{"compound": "monoclinic In₂SSe", "space_group": "Cm", "method": "r²SCAN+rVV10", "energy of formation [eV per atom]": -0.70}
{"compound": "monoclinic CGe₅Si₆", "space_group": "Cm", "method": "r2SCAN", "remark": "doubtful: it includes the strain energy of another functional's geometry", "energy of formation [eV per atom]": 0.17}
{"compound": "NaCu3TiSe4", "space_group": "P-43m", "method": "r2SCAN", "energy of formation [eV per atom]": -0.80}
{"compound": "eta-AuSn₄", "space_group": "Ccce", "expt.": "AuSn4 (phase not stated): formation enthalpy -9.25 kcal/mol (298.15 K)", "method": "vdW-DF", "energy of formation [eV per atom]": 0.02}
{"compound": "TaP", "space_group": "P-6m2", "method": "r2SCAN", "remark": "doubtful: it includes the strain energy of another functional's geometry", "energy of formation [eV per atom]": -1.00}
{"compound": "monoclinic Bi₃Ge₂SbTe₈", "space_group": "Pm", "system": "ultrathin sheet, 1L nanosheet", "method": "LDA", "remark": "doubtful: it includes the strain energy of another functional's geometry", "energy of formation [eV per atom]": -0.10}
{"compound": "tetragonal AgF₄KLi₂", "space_group": "I-4", "method": "LDA", "remark": "doubtful: it includes the strain energy of another functional's geometry", "energy of formation [eV per atom]": -2.48}
{"compound": "Bi3SbSe6", "system": "sheet", "method": "SCAN", "remark": "doubtful: it includes the strain energy of another functional's geometry", "energy of formation [eV per atom]": -0.28}
{"compound": "3R-S₂W", "expt.": "S2W (P63/mmc): formation enthalpy -259.4 kJ/mol (thermochemical tables)", "method": "optB88-vdW", "remark": "doubtful: it includes the strain energy of another functional's geometry", "energy of formation [eV per atom]": -1.03}
{"compound": "rhombohedral InSe", "space_group": "R3m", "expt.": "formation enthalpy -118 kJ/mol (at 298 K)", "method": "optB88-vdW", "energy of formation [eV per atom]": -0.53}
{"compound": "trigonal Al₂As₂GaP", "space_group": "P3m1", "method": "PBE", "energy of formation [eV per atom]": -0.50}
{"compound": "CoNi3HfZrSi4", "space_group": "P2", "method": "PBE", "remark": "doubtful: it includes the strain energy of another functional's geometry", "energy of formation [eV per atom]": -0.76}
{"compound": "monoclinic RhRu", "space_group": "C2", "method": "PET-OMAD-S (machine-learned potential)", "energy of formation [eV per atom]": 0.02}
{"compound": "NbW2", "space_group": "P-3m1", "method": "PET-OMat-S (machine-learned potential)", "energy of formation [eV per atom]": -0.05}
{"compound": "Ag4CuAl5", "space_group": "P-6m2", "method": "PET-OMat-S (machine-learned potential)", "energy of formation [eV per atom]": -0.07}
{"compound": "HfPt2SSe5", "space_group": "Cm", "method": "LDA", "remark": "doubtful: it includes the strain energy of another functional's geometry", "energy of formation [eV per atom]": -0.71}